Crystal & Space group & System & Theory & Remark & Result & measured \\
\hline
tetragonal Li2BaTa2O7 & I4/mmm, No. 139 & uniaxially strained by -0.75% along [110] & PBEsol & doubtful & hole effective mass m_h* harmonically averaged over directions 1.394 m0 & - \\
orthorhombic ordered Sc0.6In0.2Al0.2N & Imm2, No. 44 & biaxial ε_∥ = -1.5%, (001) plane & PBE & - & a-axis length 3.119 Å; unit-cell parameter b 4.454 Å; cell length c 15.88 Å; mass per unit volume 5.217 g/cm^3; nearest-neighbor distance averaged over all atoms 2.169 Å; shortest center-to-vertex distance in the In coordination polyhedron 2.233 Å & - \\
trigonal ordered Mg0.125Zn0.875S & P3m1, No. 156 & biaxial ε_∥ = +2%, (0001) plane & PBE & - & a-axis length 7.897 Å; cell length c 6.258 Å; mass per unit volume 3.628 g/cm^3; nearest-neighbor distance averaged over all atoms 2.377 Å; shortest center-to-vertex distance in the S coordination polyhedron 2.364 Å; longest S–neighbour distance in the first coordination sphere 2.466 Å & - \\
pyrochlore lanthanum dititanate & Fd-3m, No. 227 & (001) plane strained biaxially by +3%, remaining dimensions unchanged & MS2 & - & calculated electronic band gap 3.0 eV & unstrained La2Ti2O7 (P21): optical gap = 4.0 eV \\
orthorhombic Pb3HfZr2S9 & Cmmm, No. 65 & - & PBEsol & - & formation energy from the elements -1.0 eV/atom & - \\
rhombohedral LaYAl2O6 & R32, No. 155 & biaxial ε_∥ = +0.8%, (0001) plane & PBEsol & - & calculated electronic band gap 4.5 eV & - \\
ZrHfO4 & R-3m & - & PBEsol & - & average volume per atom 11 A^3/atom & - \\
orthorhombic Fe2Co2PdNi3 & Pmm2, No. 25 & +1.5% shear deformation between [100] and [010] & PBE & - & average DOS within approximately ±0.2 eV of the Fermi level 0.725 states/eV per atom; DOS spin polarization near E_F -56.86 %; maximum local spin moment 2.940 μB & - \\
orthorhombic silver(I) nitrite & Imm2, No. 44 & - & PBEsol+D3 & without LO-TO splitting & maximum zone-center phonon frequency (no LO-TO splitting) 1266 cm⁻¹ & - \\
tetragonal tungsten triselenide & P-421m, No. 113 & - & PBE+D3(BJ) & doubtful: the gap is so narrow that the bands may be crossed or inverted & calculated minimum direct band gap 0.376 eV & - \\
In3Te4 & R-3m & +2.4% biaxial strain in the (0001) plane & PBE+D3(BJ) & - & out-of-plane strain ε_⊥ for the (0001) orientation -2.880 % & - \\
hexagonal Mg2Pd3O8 & P63mc, No. 186 & +1.12% shear deformation between [1-100] and [0001] & PBEsol & - & calculated electronic band gap 0.8 eV & - \\
SrZn2Ge2 & I4/mmm & at 0.5 GPa & r2SCAN & - & a-axis length 4.375 Å; cell length c 10.52 Å; mass per unit volume 5.998 g/cm^3; nearest-neighbor distance averaged over all atoms 2.712 Å; shortest center-to-vertex distance in the Zn coordination polyhedron 2.578 Å; longest Zn–neighbour distance in the first coordination sphere 2.578 Å & SrZn2Ge2 (I4/mmm) at ambient pressure: a = 4.37, c = 10.61 Å \\
trigonal ordered In0.5Ga0.5P0.5As0.5 & P3m1, No. 156 & -3% [0001] uniaxial strain, lateral dimensions fixed & PET-OMat-S (machine-learned potential) & without LO-TO splitting & maximum zone-center phonon frequency (no LO-TO splitting) 343 cm⁻¹ & - \\
monoclinic MgSiTa2O8 & P2, No. 3 & - & PBE & doubtful: it includes the strain energy of another functional's geometry & formation energy from the elements -2.8 eV/atom & - \\
trigonal ZrTaAlC & P-3m1, No. 164 & - & PET-OMat-S (machine-learned potential) & - & bulk modulus B 144 GPa & - \\
NiVAs2 & Pmn21 & - & PBE & - & average DOS within approximately ±0.2 eV of the Fermi level 0.513 states/eV per atom; DOS spin polarization near E_F -50.83 %; maximum local spin moment 1.003 μB & - \\
tetragonal Au3In3N2Bi2 & P4mm, No. 99 & - & vdW-DF-cx & - & calculated electronic band gap 0.0 eV & - \\
cubic ordered Ga0.75In0.25N & P-43m, No. 215 & - & HSE06@PBE & - & calculated electronic band gap 2.1 eV & Ga0.75In0.25N (alloy, P63mc): band gap = 2.55 eV (film, 105 nm, 295 K, optical transmission) \\
orthorhombic La3FeAl2O9 & Cmmm, No. 65 & - & PBEsol & - & formation energy from the elements -3.1 eV/atom & - \\
tetragonal Ca2FeNbO6 & P4/mmm, No. 123 & - & r2SCAN & doubtful: it includes the strain energy of another functional's geometry & formation energy from the elements -2.7 eV/atom & - \\
Ga2Al2PAs3 & P-4m2 & +1% biaxial strain in the (001) plane, other dimensions held & HSE06@PBE & - & calculated electronic band gap 1.9 eV & - \\
HT-lithium cobaltate & - & biaxial ε_∥ = +2%, (0001) plane & HSE06 & - & calculated minimum direct band gap 4.261 eV & - \\
SrSnBr2I2 & R3m & - & rev-vdW-DF2 & - & average volume per atom 39 A^3/atom & - \\
Au4GeSiSb4 & Amm2 & - & PBE & doubtful & average DOS within approximately ±0.2 eV of the Fermi level 0.367 states/eV per atom & - \\
monoclinic Ga2AlPAs2 & C2, No. 5 & - & PBE+D3(BJ) & - & CBM effective mass 0.10 m0 & - \\
AuIn & Cm & - & PBE & doubtful: it includes the strain energy of another functional's geometry & formation energy from the elements -0.1 eV/atom & AuIn (phase not stated): formation enthalpy = -10.8 kcal/mol (298.15 K) \\
trigonal HfSSe & P3m1, No. 156 & uniaxially strained by -1% along [11-20] & HSE06 & - & calculated minimum direct band gap 2.275 eV & - \\
zinc-blende mercuric selenide & - & - & PBE & - & average volume per atom 31 A^3/atom & volume = 28.07 Å³/atom (diffraction) \\
Ti4AlN3 & P63/mmc & -2% biaxial strain in the (0001) plane & WC & - & average volume per atom 11 A^3/atom & unstrained Ti4AlN3 (P63/mmc): volume = 11.33 Å³/atom (diffraction) \\
pyrite-type nickel disulphide & Pa-3, No. 205 & biaxial ε_∥ = +2%, (001) plane & WC & - & average DOS within approximately ±0.4 eV of the Fermi level 0.703 states/eV per atom & - \\
tetragonal CsTlF2 & P4/mmm, No. 123 & - & revPBE & - & CBM effective mass 0.45 m0 & - \\